When ordered Sn0.5Ge0.5S in Pmn21 is calculated with vdW-DF, the bulk modulus is 20 GPa.
When Ru2RhNi in Pmmm is calculated with PET-OMat-S (machine-learned potential), the bulk modulus is 256 GPa.
We ran EAM (force field) on AgCuAl2 in Cm (remark: doubtful: it relaxed to a cell whose proportions differ from the given one's by over 8%) and found that its bulk modulus is 120 GPa.
When 3C-SiC in F-43m is calculated with MACE-MPA-0 (machine-learned potential), the bulk modulus is 217 GPa. When SiC (F-43m) is measured, the bulk modulus is 221 GPa (zinc-blende (B3, 3C), powder, 300 K, in situ synchrotron XRD).
We ran revPBE on KSr2AsCl2 in P-6m2 and found that its bulk modulus is 23 GPa.
We ran PET-OMat-S (machine-learned potential) on InGa2N3 in P3m1 and found that its bulk modulus is 145 GPa.
We ran PET-OMat-S (machine-learned potential) on LaPd2Ge3 in P6/mmm and found that its bulk modulus is 95 GPa.
We ran PET-MAD-S 1.6 (machine-learned potential) on ordered Cd0.25Zn0.75S in P3m1 and found that its bulk modulus is 70 GPa.
We ran WC on Nb and found that its bulk modulus is 182 GPa. In experiments on it, the bulk modulus is 170.2 GPa (298 K, isothermal).
When NaCl-type GaN is calculated with PET-OMAD-S (machine-learned potential), the bulk modulus is 247 GPa. In experiments on it, the bulk modulus is 208 GPa (NaCl type, bulk material, high-pressure phase, high-pressure X-ray diffraction).
We ran PBE+D3(BJ) on InBNSb in P-6m2 and found that its bulk modulus is 61 GPa.
We ran PET-OMat-S (machine-learned potential) on Hf2Zr2N3 in R3m and found that its bulk modulus is 194 GPa.